{"formula": "SnSe", "sg": "P3m1", "case": "-1.2% biaxial strain in the (0001) plane", "xc": "rVV10", "remark": "doubtful: it relaxed to a cell whose proportions differ from the given one's by over 8%", "volume [Å³ per atom]": 30.7, "lab value": "unstrained SnSe (Fm-3m): volume 27.27 Å³/atom (diffraction)"}
{"formula": "Ag2LiRhH6", "sg": "P-3m1", "xc": "LDA", "mean electron mass [electron masses]": 0.47}
{"formula": "Cu2ZnI4", "sg": "I-42m", "case": "+2% uniaxial strain along [100]", "xc": "rMS-RPBEl", "calculated band gap [eV]": 1.94, "lab value": "Cu2ZnI4 (I-42m): band gap 3.1 eV (film, optical absorption)"}
{"formula": "Zr4CoAg", "sg": "P4/mmm", "xc": "PBEsol+SOC", "calculated band gap [eV]": 0.00}
{"formula": "CsKCaBrI3", "sg": "Imm2", "xc": "HISS", "volume [Å³ per atom]": 46.4}
{"formula": "Mg2Ge2AsP3", "sg": "C2", "xc": "r2SCAN", "remark": "doubtful", "mean electron mass [electron masses]": 0.40}
{"formula": "Cu2In", "sg": "Cmcm", "case": "at 2 GPa", "xc": "HSE06", "volume [Å³ per atom]": 15.1}
{"formula": "GaAl4PAs4", "sg": "Imm2", "case": "at 1.5 GPa", "xc": "r2SCAN", "remark": "without LO-TO splitting", "top optical phonon [cm⁻¹]": 440}